Computed values

G0W0+BSE run on AlHF2 (C2/c, #15) finished: E_B of the lowest-lying direct exciton = 1.225 eV, energy of the lowest optically active exciton = 8.339 eV, refractive index at 589 nm including excitonic effects = 1.489
HSE06+BSE run on AgNaC2N2 (R-3m, #166) finished: E_B of the lowest-lying direct exciton = 1.062 eV, energy of the lowest optically active exciton = 2.786 eV, refractive index at 589 nm including excitonic effects = 2.160
G0W0+BSE run on TaKF6 (R-3m, #166), at the lattice parameters of TlTaF6 finished: E_B of the lowest-lying direct exciton = 4.089 eV, energy of the lowest optically active exciton = 8.094 eV, refractive index at 589 nm including excitonic effects = 1.426
HSE06+BSE run on Hf2FeLiO6 (R3, #146) finished: E_B of the lowest-lying direct exciton = 1.045 eV, energy of the lowest optically active exciton = 3.717 eV, refractive index at 589 nm including excitonic effects = 2.101
HSE06+BSE run on TaInO4 (Cmmm, #65) finished: E_B of the lowest-lying direct exciton = 0.595 eV, refractive index at 589 nm including excitonic effects = 2.208
HSE06+BSE run on palmierite-type V2Sr3O8, under biaxial strain of -3.6% in the (0001) plane finished: E_B of the lowest-lying direct exciton = 1.767 eV, energy of the lowest optically active exciton = 3.753 eV, refractive index at 589 nm including excitonic effects = 2.051
HSE06+BSE run on double perovskite TaAlSr2O6 (Fm-3m, #225), under an applied pressure of 5 GPa finished: E_B of the lowest-lying direct exciton = 0.706 eV, refractive index at 589 nm including excitonic effects = 2.121
HSE06+BSE run on BaWO4 (I41/amd) finished: E_B of the lowest-lying direct exciton = 2.235 eV, energy of the lowest optically active exciton = 4.105 eV, refractive index at 589 nm including excitonic effects = 1.798; vs lab value: BaWO4 (I41/a): refractive index 1.84
HSE06+BSE run on YLi2RbCl6 (R-3, #148) finished: E_B of the lowest-lying direct exciton = 1.994 eV, energy of the lowest optically active exciton = 5.063 eV, refractive index at 589 nm including excitonic effects = 1.734
HSE06+BSE run on LiCsGeF6 (P312, #149) finished: E_B of the lowest-lying direct exciton = 2.983 eV, energy of the lowest optically active exciton = 6.475 eV, refractive index at 589 nm including excitonic effects = 1.482
G0W0+BSE run on CaSiSeO6 (P312), on the lattice of CaGeSeO6 finished: E_B of the lowest-lying direct exciton = 1.649 eV, energy of the lowest optically active exciton = 4.346 eV, refractive index at 589 nm including excitonic effects = 1.861
HSE06+BSE run on Pt2Rb3KH4 (P-4m2, #115), -0.8% strain applied along the [100] axis finished: E_B of the lowest-lying direct exciton = 1.322 eV, energy of the lowest optically active exciton = 1.787 eV
G0W0+BSE run on SrO2 (Cmcm), +1.5% uniaxial strain along [001] finished: E_B of the lowest-lying direct exciton = 2.509 eV, refractive index at 589 nm including excitonic effects = 1.655
HSE06+BSE run on TiLi2F6 (Fm-3m, #225) finished: E_B of the lowest-lying direct exciton = 3.610 eV, energy of the lowest optically active exciton = 3.910 eV, onset of the high-absorption region (α ≥ 10/μm) = 4.657 eV, R at 589 nm = 5.084 %, n(589 nm) = 1.582
HSE06+BSE run on PbK2Se2O8 (R-3m, #166) finished: E_B of the lowest-lying direct exciton = 1.548 eV, energy of the lowest optically active exciton = 4.116 eV, refractive index at 589 nm including excitonic effects = 1.934
HSE06+BSE run on beta-LuBO3 (remark: doubtful) finished: E_B of the lowest-lying direct exciton = 1.233 eV, energy of the lowest optically active exciton = 6.146 eV, refractive index at 589 nm including excitonic effects = 1.882
HSE06+BSE run on CaO2 (Immm, #71), under biaxial strain of -0.75% in the (100) plane finished: E_B of the lowest-lying direct exciton = 2.140 eV
HSE06+BSE run on NbAl2KO6 (R3, #146) finished: E_B of the lowest-lying direct exciton = 1.133 eV, energy of the lowest optically active exciton = 3.769 eV, refractive index at 589 nm including excitonic effects = 2.120
HSE06+BSE run on HgYO6I (P312, #149) finished: E_B of the lowest-lying direct exciton = 0.735 eV
HSE06+BSE run on SiO2 (Ama2, #40) finished: E_B of the lowest-lying direct exciton = 1.347 eV, refractive index at 589 nm including excitonic effects = 1.527; vs lab value: SiO2 (tridymite): refractive index 1.47 (average); SiO2 (α-quartz, P3121): exciton binding energy 0.6 eV (single crystal, approximate, absorption edge minus first exciton peak)
HSE06+BSE run on monoclinic BaCO3 (P21/m) finished: E_B of the lowest-lying direct exciton = 2.335 eV, refractive index at 589 nm including excitonic effects = 1.767; vs lab value: BaCO3 (aragonite type, Pnma): refractive index 1.62 (average over the principal directions)
HSE06+BSE run on CsC2O2 (C2/m, #12), [010] axis strained by +2.4%, remaining dimensions unchanged finished: E_B of the lowest-lying direct exciton = 2.985 eV
HSE06+BSE run on SnAgRbCl6 (P312, #149), at the lattice parameters of CsAgSnCl6 finished: E_B of the lowest-lying direct exciton = 1.581 eV
HSE06+BSE run on Li3MoO3F3 (R3) finished: E_B of the lowest-lying direct exciton = 2.973 eV, energy of the lowest optically active exciton = 4.095 eV, refractive index at 589 nm including excitonic effects = 1.800